crystal & space group & system & measured & functional & remark & result \\
\hline
InClBr2 & P1 & - & - & rVV10 & - & average volume per atom 30.2 A^3/atom \\
Zn5MgSSe5 & Cm & Sb_Zn center (site 1 of 5), 1/15 substitution & - & DFT-HSE06 & - & substitutional energy 3.33 eV \\
PbSb2O6 & P-31m & - & volume 14.49 Å³/atom (diffraction) & r2SCAN-L & - & average volume per atom 14.8 A^3/atom \\
Ta2Sr4PN5 & P1 & small pair separation & - & MS-B86bl & doubtful: it includes the strain energy of another functional's geometry & pair association energy (negative favors association) -0.572 eV \\
Li2HfBr6 & P-31m & neutral Br vacancy, 27-atom cell, from the pure elements & - & r2SCAN+D3(BJ) & doubtful: it includes the strain energy of another functional's geometry & formation energy 4.22 eV \\
BiSr5As2 & I4/mcm & - & - & DFT-HSE06 & - & DOS within ~0.4 eV of EF 0.272 states/eV per atom \\
(110)-oriented Cu3Ni surface & P4/mmm & 8.8 Å thick layer & - & MEAM (force field) & - & surface energy γ 1.47 J/m^2 \\
alpha-PbO2-type GeO2 & - & P_Ge center, 1/8 substitution & - & GAM & doubtful: it includes the strain energy of another functional's geometry & substitutional energy 1.49 eV \\